Calculated properties

Q: What does HSE06 give for tetragonal NaTaO3 (P4/mbm)?
A: The calculated band gap is 3.80 eV.
Experimentally, NaTaO3 (orthorhombic perovskite, Pnma) has a band gap of 4.0 eV.

Q: What does HSE06 give for Y3U2O10 (C2/m, #12)?
A: The calculated band gap is 1.64 eV.

Q: What does DD-RSH-CAM with spin-orbit coupling give for Ag2SiTe2Se (Cmc21)?
A: The calculated band gap is 1.22 eV.

Q: What does HSE06 give for MgAlCrS4 (Imma, #74)?
A: The calculated band gap is 2.79 eV.

Task: estimate the evGW0 result for K2SnP2S6 (P-3, #147).
Answer: calculated band gap 1.85 eV

Q: What does HSE06 give for CuBeGaSe3 (C2221, #20)?
A: The calculated band gap is 2.15 eV.

Q: What does DD-r2SCANH with spin-orbit coupling give for Ba3(BO3)As (P63/mmc, #194)?
A: The calculated band gap is 2.89 eV.

Task: estimate the DD-r2SCANH with spin-orbit coupling result for KCu2TaSe4 (Ama2, #40).
Answer: calculated band gap 2.91 eV

Q: What does r2SCAN give for HgCd2S3 (Cmc21)?
A: The calculated band gap is 1.01 eV.

Q: What does HSE06 give for Mg2Al2S5 (P-3m1)?
A: The calculated band gap is 2.95 eV.

Q: What does HSE06 give for matlockite (PbClF) (P4/nmm)?
A: The calculated band gap is 4.54 eV.
As measured, PbClF (P4/nmm) has an optical gap of 4.59 eV (single crystal, transmission edge).

Q: What does HSE06 give for BaGe7P12 (R-3)?
A: The calculated band gap is 1.64 eV.
As measured, it has a band gap of 1.6 eV (powder, diffuse reflectance).

Q: What does HSE06 give for K2SnTe5 (I4/mcm, #140)?
A: The calculated band gap is 1.03 eV.

Task: estimate the r2SCAN result for Y12Cu5Sn (Immm).
Answer: calculated band gap 0.00 eV

Task: estimate the HSE06 result for Li2PtH6 (lithium hexahydridoplatinate(IV)) (Fm-3m, #225).
Answer: calculated band gap 3.90 eV

Q: What does r2SCAN give for TaZn3 (Pm-3m, #221)?
A: The calculated band gap is 0.00 eV.